{"formula": "Pb₂CdSnSe₄", "sg": "R3m", "case": "uniaxially strained by -0.8% along [0001]", "xc": "DFT-PBEsol", "E_strain [meV per atom]": 0.249, "uniaxial stress (+ tensile, − compressive) [GPa]": -0.377}
{"formula": "Rb2K2BeAsP", "sg": "R3m", "xc": "DFT-PBEsol", "wavenumber of the lowest-lying optical phonon at the Brillouin zone centre (negative if imaginary) [cm-1]": 38.28}
{"formula": "chalcopyrite ZnSnP₂", "case": "(001) plane strained biaxially by +1%", "measured": "unstrained ZnSnP2 (I-42d): thermal conductivity = 4.2 W/(m K) (polycrystal, 300 K, flash thermal diffusivity)", "xc": "DFT-PBEsol", "wavenumber of the lowest-lying optical phonon at the Brillouin zone centre (negative if imaginary) [cm-1]": 80.27, "directionally averaged lattice thermal conductivity κL at 300 K [W m-1 K-1]": 36.85, "κph(300 K) perpendicular to the c axis [W m-1 K-1]": 36.05, "c-axis lattice thermal conductivity at 300 K [W m-1 K-1]": 38.45, "lattice thermal conductivity (κxx + κyy + κzz)/3 at 300 K with one isotope per element [W m-1 K-1]": 42.18}
{"formula": "Sc₂InGaN₄", "sg": "R3m", "xc": "DFT-r2SCAN", "static k value": 45.6}
{"formula": "CsHHfF₆", "sg": "P1", "xc": "DFT-PBEsol", "remark": "without LO-TO splitting", "highest optical phonon frequency at Γ [cm-1]": 1549}
{"formula": "Ga₄P₂AsSb", "sg": "P3m1", "xc": "MACE-MPA-0 (machine-learned potential)", "average volume per atom [Å³/atom]": 23.7}
{"formula": "CN", "sg": "Pnnm", "case": "uniaxially strained by -1% along [010]", "xc": "DFT-HSE06", "wavenumber of the lowest-lying optical phonon at the Brillouin zone centre (negative if imaginary) [cm-1]": 293.7}
{"formula": "DyPdBi", "sg": "F-43m", "xc": "HSEsol", "remark": "not the ground state", "DOS within ~0.2 eV of EF [states/eV per atom]": 2.285, "spin polarisation in the vicinity of the Fermi level [%]": -98.79, "highest spin magnetic moment among all atomic sites [μB]": 4.970}